Calculated properties

formula & symmetry & case & method & remark & result & experiment \\
\hline
hafnium(III) nitride (HfN) & Fm$\bar{3}$m & keeping the InN lattice & optB88-vdW & - & bulk modulus K 166 GPa & unstrained HfN (Fm-3m): bulk modulus = 260 GPa \\
As$_2$CaCd$_2$ & P$\bar{3}$m1 & - & PBE+D3 & - & volume 23.8 Å³ per atom & volume = 23.99 Å³/atom (diffraction) \\
Ru3RhAl4 & Im-3m & - & LDA (VWN) & doubtful & density of states within about 0.4 eV of the Fermi energy 0.642 states/eV per atom & - \\
Ge$_2$NbTi & Cmmm & - & LDA & - & theoretical energy gap 0.00 eV & - \\
ordered TiSi$_{0.5}$Ge$_{0.5}$ & Pmmm & sheared by +3% between the [010] and [001] axes & r2SCAN & - & density of states within about 0.2 eV of the Fermi energy 0.524 states/eV per atom; strain energy -0.759 meV/atom; τ$_{shear}$ -0.391 GPa & - \\
Ga$_2$N$_3$Y & P2$_1$/m & - & HSE06 & - & theoretical E$_g$^dir 2.178 eV & - \\
In3Al2As4Sb & Cm & - & PBE & - & hole effective mass (harmonic mean over directions) 0.077 m_0 & - \\
Sn3Ge2SiN8 & Pm & +2% biaxial strain in the (001) plane & PBEsol & - & strain energy 7.833 meV/atom; mean in-plane stress (negative in compression) 4.524 GPa & - \\